Computed values

MnCoLi6N4 in I222 / WC (remark: doubtful) / bulk modulus 111 GPa
Ni2Co3Fe2 in I4mm / PET-OMat-S (machine-learned potential) / bulk modulus 170 GPa
Nb2Ti2Si3Ge in Pmm2 / PET-OMAD-S (machine-learned potential) / bulk modulus 132 GPa
NaCl-type magnesium selenide / CHGNet 0.3.0 (machine-learned potential) / bulk modulus 61 GPa [measured: bulk modulus = 62.8 GPa (powder, energy-dispersive X-ray diffraction under pressure)]
Zr4HfO10 in I4/m / SevenNet-l3i5 (machine-learned potential) / bulk modulus 235 GPa
Cd3Hg3Zn2Se8 in Cmm2 / DFT-r2SCAN / bulk modulus 54 GPa
Ge3C in P-4m2 / PET-OMAD-S (machine-learned potential) / bulk modulus 104 GPa
manganese ditelluride in Pa-3 / DFT-PBE / bulk modulus 47 GPa [measured: bulk modulus = 32.4 GPa (pyrite)]
TaHfSi8C10 in Cm / PET-OMat-S (machine-learned potential) / bulk modulus 193 GPa
Hg2Cd2Se3Te in Pm / MACE-MPA-0 (machine-learned potential) / bulk modulus 38 GPa
VLaO2S in P4/mmm / PET-OMat-S (machine-learned potential) (remark: not the ground state) / bulk modulus 125 GPa
Zn2HfSnO6 in R3 / MACE-MPA-0 (machine-learned potential) / bulk modulus 131 GPa
Hf2Ti2TaN5 in R3m / SevenNet-0 (machine-learned potential) / bulk modulus 283 GPa
Al5P4Bi in I-4 / DFT-PBEsol / bulk modulus 76 GPa
MoNb2ZrN4 in P-3m1 / PET-OMAD-S (machine-learned potential) / bulk modulus 292 GPa
NaGaTe2 in I4/mcm / DFT (LDA) / bulk modulus 29 GPa